Simulation summary

PET-OMAD-S (machine-learned potential) run on BaSr₂Sn₃O₉ [P4/mmm, No. 123], +2.4% strain applied along the [110] axis finished: cell volume per atom = 13.8 Å3/atom
PET-MAD-S 1.6 (machine-learned potential) run on Li₂AgSn [F4̄3m, No. 216], pressurized to 20 GPa finished: cell volume per atom = 13.8 Å3/atom [experiment: Li2AgSn (F-43m) at ambient pressure: volume = 17.58 Å³/atom (diffraction)]
PET-OMat-S (machine-learned potential) run on Sc4CN3 [Pm-3m] finished: cell volume per atom = 11.8 Å3/atom
DFT-LDA run on AgCuNiIn [F4̄3m, No. 216] finished: cell volume per atom = 14.2 Å3/atom
PET-OMat-S (machine-learned potential) run on fcc metallic silver finished: cell volume per atom = 17.9 Å3/atom [experiment: volume = 17.05 Å³/atom (293 K, diffraction)]
DFT (PBE) run on TaNbC [P3m1, No. 156] finished: cell volume per atom = 14.1 Å3/atom
PET-OMat-S+D3(BJ) (machine-learned potential) run on K₄PbCTe [R3m, No. 160] finished: cell volume per atom = 40.1 Å3/atom
SevenNet-l3i5 (machine-learned potential) run on CuAlTe2 [R-3m] finished: cell volume per atom = 22.4 Å3/atom
SevenNet-0+D3(BJ) (machine-learned potential) run on SnSi3O8 [P3] finished: cell volume per atom = 17.5 Å3/atom
DFT (PBEsol) run on GeSi3O8 [P3m1] finished: cell volume per atom = 18.0 Å3/atom
PBE+D3(BJ) run on Se [Pm-3m] finished: cell volume per atom = 21.8 Å3/atom [experiment: Se (P21/c): volume = 29.81 Å³/atom (299 K, diffraction)]
DFT (PBEsol) run on ordered Ba₂Zr₀.₅Ti₀.₅SnO₆ [I4/mmm, No. 139], +1% equibiaxial strain in (100) finished: cell volume per atom = 14.1 Å3/atom